Calculated properties

Compound & Space group & Case & measured & Theory & Remark & Result \\
\hline
CdSnO$_2$ & Pmm2 & - & - & DFT (r2SCAN) & - & reciprocal of the direction-averaged inverse hole effective mass 0.307 m_e \\
CsCl-type strontium monotelluride & Pm$\bar{3}$m & - & SrTe (Fm-3m): refractive index 2.408 (at 589 nm) & DFT-PBEsol & - & photon energy at which the absorption coefficient reaches 10 μm⁻¹ 1.754 eV; reflectance at 589 nm 30.61 %; refractive index n (λ = 589 nm) 3.316; extinction coefficient at 589 nm 0.700; refractive index n (λ = 193 nm) 1.299; extinction coefficient at 193 nm 2.351 \\
ordered PtGe$_{0.5}$Sn$_{0.5}$ & Fdd2 & - & - & DFT (r2SCAN) & - & formation energy from the elements -0.51 eV atom⁻¹ \\
Sr$_2$NiTeO$_6$ & Immm & ↑↑ spin arrangement & - & LDA (VWN) & - & largest local magnetic moment (spin contribution) 1.131 μB \\
Fe$_5$Ge$_7$ & I4mm & - & - & DFT-PBEsol & - & mean atomic volume 14.0 Å^3/atom \\
CaLaPd2As2 & P-3m1 & - & - & DFT (LDA) & - & N(E) within ~0.2 eV of E$_F$ 0.317 states/eV per atom \\
Cu2HgSnTe4 & I-42m & +3% biaxial strain in the (100) plane, other dimensions held & - & DFT (r2SCAN) & - & strain energy 16.16 meV/atom; average in-plane normal stress (+ tensile, − compressive) 2.756 GPa \\
V$_2$CS & P6$_3$/mmc & - & - & hybrid DFT (HSE06) & - & B$_0$ 215 GPa \\
Rb2MgMnF6 & P4/mmm & - & - & PBEsol+U & not the ground state & magnetic moment per atom 0.50 Bohr magnetons per atom \\
Tl$_3$VF$_7$ & Cm & - & - & PBE+U & - & largest local magnetic moment (spin contribution) 0.990 μB \\
BaLiZnAl & R3m & - & - & SevenNet-0 (machine-learned potential) & - & elastic constant C$_{44}$ 11.31 GPa; Poisson's ratio (Voigt–Reuss–Hill average) 0.305; speed of sound (longitudinal, polycrystalline) 3.783 km/s; polycrystalline shear wave velocity 2.002 km/s; Debye characteristic temperature from elastic data 224.8 K \\
HfNAt & Pmmn & - & - & PET-MAD-S 1.6+D3(BJ) (machine-learned potential) & - & mean atomic volume 24.5 Å^3/atom \\
Sc3RuIr2In3 & P-62m & - & - & LAK & doubtful & N(E) within ~0.2 eV of E$_F$ 0.794 states/eV per atom \\
KVHFBr$_2$ & Pmmm & - & - & DFT-PBEsol & - & magnetic moment per atom 0.33 Bohr magnetons per atom \\
Hf$_6$RhPb$_2$ & P$\bar{6}$2m & +2% [0001] uniaxial strain & - & DFT (r2SCAN) & - & N(E) within ~0.2 eV of E$_F$ 0.758 states/eV per atom; tension-positive uniaxial stress 1.615 GPa \\
CoNiAl2 & Pmma & +1% biaxial strain in the (010) plane & - & DFT-PBEsol & - & calculated band gap 0.00 eV \\
Co$_7$Cu & Fm$\bar{3}$m & - & - & DFT (r2SCAN) & - & cell parameter a 7.038 Å; volumetric mass density 9.071 g/cm3; average nearest-neighbor distance ⟨d$_{NN}$⟩ 2.488 Å \\
Cs$_2$Na$_2$HgSb$_2$ & R$\bar{3}$m & - & - & HLE16 & doubtful & reciprocal of the direction-averaged inverse hole effective mass 1.379 m_e \\
HfNb$_9$ & P4/mmm & - & - & MACE-MPA-0 (machine-learned potential) & - & formation energy from the elements 0.01 eV atom⁻¹ \\
HfMoSi & Pnma & - & - & DFT (r2SCAN) & - & cell parameter a 6.935 Å; b-axis lattice constant 3.481 Å; unit-cell parameter c 8.170 Å; volumetric mass density 10.19 g/cm3; average nearest-neighbor distance ⟨d$_{NN}$⟩ 2.577 Å \\
PbHfO$_3$ (lead hafnium oxide) & Ima2 & sheared by +4.5% between the [001] and [010] axes & unstrained PbHfO3 (perovskite, Pbam): band gap 3.4 eV (optical measurement) & PBE0 & - & calculated band gap 3.83 eV \\
Ge$_4$SPoTe$_2$ & Fmm2 & - & - & hybrid DFT (HSE06) & - & calculated E$_g$^dir 0.471 eV \\
CdZrN2 & I41/amd & - & - & DFT (r2SCAN) & - & minimum optical phonon frequency ω$_{min}$ at the Γ point (imaginary modes negative) -51.31 cm⁻¹ \\
Zr$_5$S$_4$ & I4/m & external pressure of 10 GPa & - & GFN1-xTB (tight binding) & - & N(E) within ~0.2 eV of E$_F$ 1.932 states/eV per atom \\